Simulation summary

AFQMC on cohesion (with the RPA's size correction) gives Sr3Sc2O6 (space group I4/mmm) an AFQMC cohesive energy of 6.00 eV per atom and a ratio of the correlation contribution to the total cohesive energy of 33 %.
HSE06 predicts that K3OBr (space group Pm-3m) has a computed minimum direct band gap of 2.15 eV.
r²SCAN predicts that ordered Hf0.5Zr0.5Mn2 (space group P63mc) has a K0 of 88 GPa.
r2SCAN+D4 predicts that C2F6 (space group C2/m) has a K0 of 8 GPa.
HSE06 predicts that V7O13 (space group P-1) has a maximum local moment m_max of 1.45 Bohr magnetons and a magnetic polarization J of 0.52 T.
r²SCAN predicts that Ca4N2BrF (space group R-3m) has a net magnetization of 0.00 μB/atom.
Measurements on In0.75Ga0.25P (P63mc) find a band gap of 1.6 eV (nanostructure, 10 K, photoluminescence assigned to band-to-band emission). GW (G0W0 from HSE06) gives In3GaP4 (space group P-43m) a computed energy gap of 1.83 eV.
r²SCAN predicts that GaSiO3 (space group C2/c) (no spin) has a ρ of 4.33 g/cc and an atomization energy per atom of 5.53 eV per atom.
r²SCAN gives a MgZr3O(001) slab (space group Cmcm) a surface energy γ of 1.54 J m⁻².
r2SCAN+rVV10 predicts that NaBi (space group P4/mmm) has a net magnetization of 0.00 μB/atom.
HSE06 gives ScCrO3 (space group Pnma) an average volume per atom of 9.9 Å³/atom.
r2SCAN+U+rVV10 predicts that Cu2MoO5 (space group C2/m) has a ρ of 4.82 g/cc and a formation energy with respect to competing phases of 53 meV per atom.